1. Ca1 F6 Mn1 (R3̄), -4.5% [0001] uniaxial strain: HISS V/N 15.7 Å³ per atom
2. CaSn2 (Cmcm): DFT-LDA V/N 25.8 Å³ per atom
3. Ba2In2O5 (P21/c): MACE-MPA-0+D3(BJ) (machine-learned potential) V/N 23.1 Å³ per atom; vs experimental value: Ba2In2O5 (Ima2): volume 16.97 Å³/atom (diffraction)
4. ordered ScSi₀.₅Ge₀.₅Se₃ (R3), biaxial ε∥ = -3%, (0001) plane: HSE06+D3(BJ) V/N 22.2 Å³ per atom
5. thortveitite-type Sc₂Ge₂O₇: PET-MAD-S 1.6 (machine-learned potential) V/N 12.5 Å³ per atom
6. As2 Cu3 K3 (R3̄m): PET-OMat-S (machine-learned potential) V/N 25.2 Å³ per atom
7. Ba4Zn3Bi3 (Cm): GGA-PBEsol V/N 33.8 Å³ per atom
8. C1 Si5 (P3m1), under 2 GPa: MACE-MPA-0 (machine-learned potential) V/N 16.7 Å³ per atom
9. Mo5 Nb3 (Im3̄m): r²SCAN V/N 16.4 Å³ per atom
10. Co1 Ru1 Si3 V1 (R3m), biaxial ε∥ = +2%, (0001) plane: HISS V/N 14.0 Å³ per atom
11. Br4 Cd1 Cl2 Ir1 Rb1 (C2): HISS V/N 32.9 Å³ per atom
12. ordered Mg₀.₂₅Hg₀.₅Zn₀.₂₅Se (R3m), +0.8% [0001] uniaxial strain: HISS+SOC V/N 26.5 Å³ per atom